MACE-MPA-0 (machine-learned potential) gives ZrTa₃Al₂C₂ (P3m1) (remark: without LO-TO splitting) a highest-frequency Γ mode without LO–TO splitting of 556 cm⁻¹. DFT (r2SCAN) gives PbSnSSe (R-3m) a V/N of 27.0 Å³ per atom. hybrid DFT (HSE06) gives a Ta₆W₅Ru(001) slab (Immm) (t_film = 6.8 Å) a DOS within ~0.2 eV of E_F of 0.776 states/eV per atom. GW (G0W0 from r2SCAN) gives a neutral Se vacancy in Cd3ZnSe4 (P-43m) (32-atom cell) a calculated largest energy gap near the Fermi level of 2.295 eV and a calculated E_LUMO − E_HOMO of 2.295 eV. hybrid DFT (HSE06) predicts that LiPtPd2 (Cmmm) has a calculated band gap E_g of 0.00 eV. vdW-DF2 predicts that In₂Ga₃Al₂Sb₇ (Imm2) has a calculated E_LUMO − E_HOMO of 0.028 eV. BEEF-vdW gives Ga substituting for Al in SrNiAl2 (R-3m) (1 in 16) a DOS within ~0.4 eV of E_F of 0.684 states/eV per atom. DFT (PBEsol) gives a VW₂(001) slab (I4/mmm) (t_film = 4.6 Å) an E_vac − E_F of 3.93 eV. r2SCAN+rVV10 predicts that a N-for-O substitution (N_O) (site 3 of 3) in K₂LiBO₃ (P1) (1 in every 18 substituted) has a calculated E_LUMO − E_HOMO of 1.986 eV. DFT (LDA) gives a Ti₄VGe₃(101) slab (I4/mcm) (t_film = 6.6 Å) (remark: doubtful: it includes the strain energy of another functional's geometry) a surface energy γ of 2.23 J/m^2. r2SCAN0 predicts that a neutral vacant Sn site (Va_Sn) (site 1 of 2) in MgSn₃Zn₂O₆ (Pmm2) (24 atoms per supercell) has a calculated largest energy gap near the Fermi level of 1.237 eV and a calculated E_LUMO − E_HOMO of 1.074 eV. DFT (LDA) gives ordered In₀.₂₅Ga₀.₇₅N (R3m) a calculated largest energy gap near the Fermi level of 0.770 eV and a calculated E_LUMO − E_HOMO of 0.770 eV. As measured, In0.25Ga0.75N (alloy, wurtzite, P63mc) has a band gap of 2.71 eV (film, spectroscopic ellipsometry).